Calculated properties

MgCN₂ (R3̄m), +2.4% biaxial strain in the (0001) plane by r2SCAN → computed lowest direct bandgap 5.013 eV
B1 PbS, +3.6% biaxial strain in the (001) plane, other dimensions held by B3LYP → computed lowest direct bandgap 1.658 eV [expt.: unstrained PbS (rocksalt, Fm-3m): smallest direct gap = 0.41 eV (300 K)]
rock-salt MgSe (Fm-3m), at 4.5 GPa by HSE06 → computed lowest direct bandgap 4.089 eV [expt.: MgSe (zinc blende, F-43m) at ambient pressure: band gap = 4.05 eV (300 K)]
ordered Sc₀.₅Al₀.₅N (P3m1) by LDA → computed lowest direct bandgap 3.188 eV
Ga₂AlN₃ (P3̄m1), on the lattice of Sc2AlN3 by HSE06 → computed lowest direct bandgap 3.013 eV [expt.: Ga2AlN3 (alloy, P63mc): band gap = 4.09 eV (film, photoluminescence peak)]
AlBAs₂ (P4̄m2) by PW91 → computed lowest direct bandgap 0.708 eV
2H-SiC, started as wurtzite by HSEsol → computed lowest direct bandgap 5.007 eV [expt.: SiC (cubic, F-43m): smallest direct gap = 6.0 eV (300 K)]
layered LiCoO₂ by mBJ → computed lowest direct bandgap 3.958 eV
ZnSiN₂ (P3m1), +2% biaxial strain in the (10-10) plane by GLLB-SC → computed lowest direct bandgap 1.647 eV
AlN by r2SCANh → computed lowest direct bandgap 5.582 eV [expt.: band gap = 6.0 eV (hexagonal)]
InB3P4 (P-4m2) by rSCAN (remark: doubtful: the gap is so narrow that the bands may be crossed or inverted) → computed lowest direct bandgap 0.111 eV
GaBPSb (P3m1), +1% biaxial strain in the (0001) plane by PBEsol → computed lowest direct bandgap 0.662 eV